First-principles data

Compound & Symmetry & Case & Theory & Remark & Result & experiment \\
\hline
Nb2Mo4IrAl & Pm & neutral Al vacancy, 32-atom cell & HSE06 & - & average DOS within approximately ±0.4 eV of the Fermi level 0.787 states/eV per atom & - \\
L10 NiFe & - & - & PBEsol & - & average DOS within approximately ±0.4 eV of the Fermi level 0.815 states/eV per atom; degree of spin polarisation around E_F -24.07 %; largest single-site spin moment (m_max) 2.598 μ_B & NiFe (alloy, Fm-3m): ordered moment = 2.6 μB (for Fe, neutron diffuse scattering) \\
zirconium molybdenum oxide ZrMoO4 & Cmmm & - & LDA & - & average DOS within approximately ±0.4 eV of the Fermi level 0.425 states/eV per atom; degree of spin polarisation around E_F 68.48 %; largest single-site spin moment (m_max) 1.538 μ_B & - \\
TiNbSi2As2 & P4mm & Mo dopant on a Ti site (Mo_{Ti}), 1 out of 4 & PBEsol & - & average DOS within approximately ±0.4 eV of the Fermi level 0.279 states/eV per atom & - \\
Zr6CoGa2 intermetallic & P-62m & Ta dopant on a Zr site (Ta_{Zr}) (14-fold site), 8.33% Ta substitution & r2SCAN & - & average DOS within approximately ±0.4 eV of the Fermi level 0.990 states/eV per atom & - \\
ordered W0.5Mo1.5C & P2 & - & HSE12s & - & average DOS within approximately ±0.4 eV of the Fermi level 0.446 states/eV per atom & - \\
hafnium vanadium nitride Hf2VN3 & P-3m1 & - & PBEsol & doubtful & average DOS within approximately ±0.4 eV of the Fermi level 0.535 states/eV per atom & - \\
Co4InSe8 & F-43m & Sn substituting for In, 1 in 4 & HSE06 & - & average DOS within approximately ±0.4 eV of the Fermi level 0.277 states/eV per atom & - \\
Co2HfSi2 & I4/mmm & In substituting for Si, 1 in 10 & PBEsol & - & average DOS within approximately ±0.4 eV of the Fermi level 0.590 states/eV per atom & - \\
Mg4RhPd2Ag intermetallic & R-3m & - & r2SCAN & - & average DOS within approximately ±0.4 eV of the Fermi level 0.384 states/eV per atom & - \\
Fe5Co7 intermetallic & P3m1 & Ru dopant on a Fe site (Ru_{Fe}) (site 5 of 5), 20% Ru substitution & PBEsol & doubtful & average DOS within approximately ±0.4 eV of the Fermi level 1.337 states/eV per atom; degree of spin polarisation around E_F -12.24 %; net μ_spin per cell 11.95 μ_B; largest single-site spin moment (m_max) 2.336 μ_B & - \\
barium lanthanum palladium arsenide BaLaPd2As2 & P-3m1 & neutral Ba vacancy (V_{Ba}), periodic cell with 24 atoms & HSE06 & - & average DOS within approximately ±0.4 eV of the Fermi level 0.370 states/eV per atom & - \\
1T-PdS2 & P-3m1 & - & rVV10 & - & average DOS within approximately ±0.4 eV of the Fermi level 0.358 states/eV per atom & - \\
Ni2Cu7 intermetallic & P-62m & - & WC & - & average DOS within approximately ±0.4 eV of the Fermi level 0.682 states/eV per atom & - \\
L21 MnCo2Al & - & - & WC & - & average DOS within approximately ±0.4 eV of the Fermi level 0.712 states/eV per atom; degree of spin polarisation around E_F 65.41 %; largest single-site spin moment (m_max) 2.531 μ_B & - \\
Zr3AlC2 MAX phase & P63/mmc & P substituting for C, 1 in 12 & HSE06 & - & average DOS within approximately ±0.4 eV of the Fermi level 0.224 states/eV per atom & - \\
MoSn2 intermetallic & I4/mcm & - & PBEsol & - & average DOS within approximately ±0.4 eV of the Fermi level 0.494 states/eV per atom & - \\
MoFeRh14 intermetallic & P4/mmm & Pd dopant on a Rh site (Pd_{Rh}) (site 2 of 5), 1 out of 28 & BEEF-vdW & - & average DOS within approximately ±0.4 eV of the Fermi level 1.218 states/eV per atom; degree of spin polarisation around E_F 2.50 %; net μ_spin per cell 6.902 μ_B; largest single-site spin moment (m_max) 3.001 μ_B & - \\
hafnium iridium antimonide Hf6IrSb2 & P31m & neutral Hf vacancy (V_{Hf}) (13-fold site), periodic cell with 27 atoms & PBEsol & - & average DOS within approximately ±0.4 eV of the Fermi level 0.781 states/eV per atom & - \\
HfMoPt4Si6 & Pm & - & HSE06 & - & average DOS within approximately ±0.4 eV of the Fermi level 0.216 states/eV per atom & - \\
rhodium palladium telluride RhPd3Te6 & R3 & - & HISS & doubtful: it relaxed to a cell whose proportions differ from the given one's by over 8% & average DOS within approximately ±0.4 eV of the Fermi level 0.410 states/eV per atom & - \\
HfRh2Zn intermetallic & P4/mmm & - & BEEF-vdW & - & average DOS within approximately ±0.4 eV of the Fermi level 0.191 states/eV per atom & - \\
V4AlSe8 & F-43m & Sn substituting for V, 1 in 8 & vdW-DF-cx & doubtful: the cells may be in different spin or electronic states, so their differences needn't come from the stated change & average DOS within approximately ±0.4 eV of the Fermi level 0.451 states/eV per atom; degree of spin polarisation around E_F 56.83 %; net μ_spin per cell 12.12 μ_B; largest single-site spin moment (m_max) 1.959 μ_B & - \\
Sc15Mo3N17F & P1 & - & r2SCAN+SOC & - & average DOS within approximately ±0.4 eV of the Fermi level 0.324 states/eV per atom & - \\